## Fe4SeS3, sheet
WC results
enthalpy of formation: -0.50 eV per atom

## trigonal Al6As2PSb3 in P31m
PBEsol results
a: 7.191 Å
unit cell dimension c: 6.842 Å

## trigonal Al2GaSb3 in P3m1, (11-20) surface, 4.4 Å film
PBE+D3 results
ionization energy: 5.03 eV

## GaSb3Se2Te4, atomically thin sheet
PBE results
remark: doubtful
electron affinity (EA): 4.73 eV

## Sn, (100) film, about 12 Å thick, with Sb for the outermost Sn
PBEsol results
workfunction: 4.35 eV

## hexagonal NbVS4 in P-6m2, neutral vacancy on the S sublattice (next to 3 V), 24-atom cell
PBE+D3(BJ) results
average outward relaxation of the first-neighbor shell around the defect: 0.213 Å
largest displacement of a host atom: 0.609 Å

## monoclinic Zn3CdS3Se in Cm, neutral S self-interstitial, 32-atom cell, from the pure elements
PET-OMAD-S (machine-learned potential) results
formation energy E_f: 1.91 eV

## monoclinic ScLiTe4 in P21/c
PBEsol results
enthalpy of formation: -0.72 eV per atom

## β-MoSi2, (0001) surface, 6.6 Å film
revPBE results
remark: doubtful: it includes the strain energy of another functional's geometry
specific surface energy: 1.92 J m-2

## monoclinic Sn2Si3C2Ge3 in Cm, Ga incorporated on the Sn sublattice (4-fold site), 1 in 6
PBEsol results
a: 6.386 Å
cell parameter along the b axis: 3.687 Å
unit cell dimension c: 15.88 Å
average nearest-neighbor distance at the doped site: 1.981 Å
relative variation of the volume per atom: -2.140 %

## monoclinic AlSc4N5 in C2/m, (100) surface, 9.0 Å film
SevenNet-0 (machine-learned potential) results
specific surface energy: 2.92 J m-2

## TiSi in Cmmm, (100) surface, 14.5 Å film
PBEsol results
workfunction: 3.88 eV

## cubic Ir7Sc4Si6 in Im-3m
LDA results
density of states within about 0.4 eV of the Fermi energy: 0.444 states/eV per atom

## triclinic NbTaY2O8 in P-1
PBE results
V/N: 13.4 Å3/atom

## beta-CuCl, (11-20) surface, 3.8 Å film
PBE+D3(BJ) results
computed Eg (direct): 1.589 eV
measured: bulk CuCl (F-43m): band gap = 3.4 eV (0 K)

## pyrite-type ZnSe2, (110) surface, 9.0 Å film
PBE results
average nearest-neighbor distance ⟨dNN⟩: 2.449 Å
slab thickness between the outermost nuclei: 8.930 Å
shortest interatomic distance: 2.385 Å

## RuCoAl2 in P4/mmm
PBE results
remark: doubtful: it includes the strain energy of another functional's geometry
enthalpy of formation: -0.61 eV per atom

## tetragonal NbTaHfC3 in I4mm
r2SCAN results
a: 3.200 Å
unit cell dimension c: 13.55 Å

## monoclinic Ti2ZrPb3O9 in Pm, Sr incorporated on the Pb sublattice (8-fold site), 1 in 6
HSE06 results
computed largest gap near EF: 3.470 eV
computed HOMO-LUMO gap: 3.470 eV

## In2Ga2PAs3 in R3m, (11-20) surface, 4.1 Å film
r2SCAN results
ionization energy: 5.47 eV

## orthorhombic Ga2AlN3 in Cmc21
r2SCAN+D3(BJ) results
V/N: 10.9 Å3/atom

## monoclinic InAl2ScN4 in Cm
PBE results
static k value: 72.0

## monoclinic PbGeS3 in P21/c, atomically thin sheet, 1 layer
rev-vdW-DF2 results
average nearest-neighbor distance ⟨dNN⟩: 2.330 Å
vertical height h between the lowest and highest atoms: 7.294 Å
a: 6.869 Å
cell parameter along the b axis: 10.33 Å

## orthorhombic V3NbO8 in Pmm2, N incorporated on the O sublattice (site 1 of 6), 6.25% N
vdW-DF-cx results
density of states within about 0.4 eV of the Fermi energy: 0.354 states/eV per atom
DOS spin polarization near EF: 57.63 %
total magnetic moment per cell: 6.542 μ_B
max. atomic spin moment ms: 1.103 μ_B

## monoclinic CoIrGeSi in P21
optB86b-vdW results
computed band-gap energy: 0.00 eV

## Sn3Se2Te in Immm, (100) surface, 4.4 Å film
r2SCAN results
ionization energy: 4.58 eV

## monoclinic MoWS2Se2 in Cm, atomically thin sheet, 2 layers
HSE06@PBE results
computed Eg (direct): 2.079 eV
measured: MoWS2Se2 (alloy, P63/mmc): optical gap = 1.74 eV (nanostructure, UV-Vis absorbance)

## tetragonal Sn3N4 in I41/amd, Al incorporated on the Sn sublattice (4-fold site), 1 in 12
PBEsol+D3(BJ) results
remark: doubtful
total magnetic moment per cell: 0.976 μ_B

## tetragonal NbTi2N3 in I4/mmm, (001) surface, 6.4 Å film
PET-OMAD-S (machine-learned potential) results
specific surface energy: 1.34 J m-2

## tetragonal PbCs2GeI2Br4 in I4/mmm
PBE results
remark: doubtful: it includes the strain energy of another functional's geometry
mixing enthalpy with respect to Fm-3m Cs2PbGeI6 and Fm-3m Cs2PbGeBr6: 2.893 meV atom⁻¹

## hexagonal La2O3 in P-3m1, P substituting for O (6-fold site), under +1.5% of biaxial strain in the (0001) plane, 1 in 18
PBE results
total magnetic moment per cell: 1 μ_B
max. atomic spin moment ms: 0.540 μ_B

## Ga4Se3S in P3m1, neutral S-on-Se antisite (site 2 of 3), under +2% of biaxial strain in the (0001) plane, 32-atom cell, from the pure elements
PBE+D3(BJ) results
formation energy E_f: -0.27 eV